Calculated properties

| Formula | Symmetry | System | Method | Remark | Ionization potential (IP) [eV] | experiment |
|---|---|---|---|---|---|---|
| stishovite (SiO2) | P42/mnm | (001) surface, 8.0 Å film | PBEsol | - | 6.8 | SiO2 (amorphous): ionisation energy = 9.4 eV |
| diamond cubic Si | - | (111)-oriented surface, slab thickness 12.6 Å, H-passivated | PBE | - | 4.8 | - |
| α-AlLiO2 | R-3m | (11-20)-oriented surface, film 7.1 angstroms in thickness | PBE | - | 5.7 | - |
| AlGaO3 | - | slab model of the (100) surface, ca. 12 Å thick, in the ordered crystal's own setting, outermost Al sites occupied by In | r²SCAN+D3(BJ) | - | 6.9 | - |
| Ge3Si | P63mc | (10-10)-oriented surface, slab thickness 3.4 Å, H-passivated | WC | - | 4.8 | - |
| PbSnSTe | R3m | (11-20) surface, 8.8 Å film | HSE06 | - | 4.9 | - |
| GeTiO3 | - | aluminum incorporated on the germanium sublattice (Al_Ge) in a sheet, substituted fraction x = 1/6 | LDA | doubtful | 4.6 | - |
| CaHF | F-43m | (110)-oriented surface, film 5.7 angstroms in thickness | PBE+D3(BJ) | - | 4.7 | - |
| Ge3C | R3m | (11-20) surface, 3.7 Å film | r2SCAN | - | 4.8 | - |
| zinc-blende AlP | - | (110)-oriented surface, film 9.7 angstroms in thickness | LDA | - | 5.9 | - |
| Ga3ScC3 | P-6m2 | (11-20)-oriented surface, film 8.6 angstroms in thickness | PBEsol | - | 4.0 | - |
| MgC2 | I4/mmm | (001)-oriented surface, film 5.6 angstroms in thickness | HSE06@PBE | - | 7.7 | - |
| AlGaInN3 | P21 | (001)-oriented surface, film 4.9 angstroms in thickness | r2SCAN | - | 6.1 | - |
| rock-salt AgCl | - | (110)-oriented surface, film 15.4 angstroms in thickness | r2SCAN | - | 5.9 | AgCl (Fm-3m): ionisation energy = 6 eV (photoemission threshold) |
| Sb2SSeTe | R3m | free-standing 2D crystal, number of layers: 2 | PBE+D3(BJ) | doubtful | 5.6 | - |
| GeSiN2O | P21 | (001) surface, 4.8 Å film | HSE06 | - | 7.4 | - |
| MgTe | - | slab model of the (11-20) surface, approximately 9 Å thick, with Se on the outermost Te sites | LAK | - | 6.4 | - |
| zinc-blende SiC | - | (110)-oriented surface, slab thickness 13.9 Å, H-passivated | HSE06@PBE | - | 5.6 | - |
| 3R-MoS2 | R3m | free-standing 2D crystal, number of layers: 2 | optB86b-vdW | doubtful | 5.6 | MoS2 (2H monolayer, P63/mmc): ionisation energy = 6.02 eV (monolayer, UPS) |
| rutile SnO2 | P42/mnm | (001) surface, 8.0 Å film | HSEsol | - | 7.8 | SnO2 (rutile, P42/mnm): ionisation energy = 8.5 eV |
| Pt2SnS3Se3 | Cm | free-standing 2D crystal, number of layers: 2 | LDA | doubtful | 5.5 | - |
| polar orthorhombic HfO2 | Pca21 | (100)-oriented surface, film 7.8 angstroms in thickness | HSE06@PBE | - | 8.5 | - |
| Ga4In3Al5Te2Se10 | - | free-standing 2D crystal | r2SCAN | doubtful | 5.8 | - |
| zinc-blende HgSe | F-43m | (110)-oriented surface, film 11.1 angstroms in thickness | PBE | - | 5.3 | HgSe (F-43m): ionisation energy = 5.8 eV (photoelectric threshold) |
| Ge-IV | - | (110)-oriented surface, slab thickness 7.3 Å, H-passivated | LDA | - | 4.6 | - |
| tetragonal SiS2 | - | (110)-oriented surface, film 12.0 angstroms in thickness | PBEsol+D3(BJ) | - | 6.8 | - |
| rutile TiO2 | P42/mnm | (100)-oriented surface, film 11.5 angstroms in thickness | HSEsol | - | 8.8 | TiO2 (P42/mnm): ionisation energy = 8.2 eV ((110) face) |
| α-GeSe | Pnma | sheet, 2 layers | rev-vdW-DF2 | - | 4.7 | GeSe (orthorhombic layered, Pnma): ionisation energy = 5.48 eV (XPS) |
| rock-salt NaBr | - | (110)-oriented surface, film 8.4 angstroms in thickness | AM05 | - | 5.8 | - |
| GaLaBaO4 | I4mm | (100)-oriented surface, film 4.0 angstroms in thickness | PBE | - | 4.3 | - |
| Bi3SbSe6 | - | neutral selenium vacancy (V_Se) (site 2 of 6) in a sheet, 20 atoms per supercell | PBE+D4 | doubtful | 5.3 | - |
| cubic InP | F-43m | (110)-oriented surface, film 8.3 angstroms in thickness | PBEsol | - | 5.2 | ionisation energy = 5.69 eV ((110) face, photothreshold) |